Computed values

| crystal | space group | case | functional | remark | result | experiment |
|---|---|---|---|---|---|---|
| orthorhombic TaMo2ReS8 | Pmm2 | - | r2SCAN | - | calculated largest E_g near the Fermi energy 0.674 eV; calculated HOMO-LUMO energy gap ΔE_HL 0.674 eV | - |
| hexagonal TaSiC2 | P63mc | B on the Si site, site fraction 1/8 | LDA | doubtful: it includes the strain energy of another functional's geometry | ΔE_sub 1.76 eV | - |
| α-lead(II) oxide | - | 2D form, 1L | r2SCAN+rVV10 | - | calculated min. direct gap 3.049 eV | bulk PbO (P4/nmm): smallest direct gap 2.84 eV (300 K, optical absorption) |
| rhombohedral In2AlGaS6 | R3 | - | GW (G0W0@PBE) | - | calculated E_g 1.77 eV | - |
| rhombohedral TiCrC2 | R-3m | (11-20) slab, 4.4-Å-thick slab | PBEsol | doubtful | work function 4.33 eV | - |
| trigonal MgHg2S3 | P3m1 | (11-20) slab, 6.2-Å-thick slab | r2SCAN | - | surface formation energy 0.40 J/m2 | - |
| cubic cesium lithium chromate | F-43m | - | PBE | - | mean atomic volume 19.9 Å^3/atom | - |
| AuTlSe2 | I-4m2 | - | PET-OMAD-S (machine-learned potential) | - | formation energy per atom 0.02 eV per atom | - |
| rhombohedral Ga3AlO6 | R3 | Si on the Al site, site fraction 1/4 | PW91 | - | calculated largest E_g near the Fermi energy 2.634 eV; calculated HOMO-LUMO energy gap ΔE_HL 0.000 eV | Al0.5Ga1.5O3 (alloy, monoclinic beta, C2/m): band gap 5.15 eV (film, XPS energy loss onset) |
| trigonal CdZnSe2 | P3m1 | - | PBEsol | - | mean atomic volume 25.1 Å^3/atom | - |
| hexagonal Mo3InTe3 | P63/m | - | PET-OMAD-S (machine-learned potential) | - | formation energy per atom -0.21 eV per atom | - |
| monoclinic arsenic triselenide | C2/m | 2D form, 4-layer | PBE+D3(BJ) | - | CBM depth below vacuum 4.45 eV | - |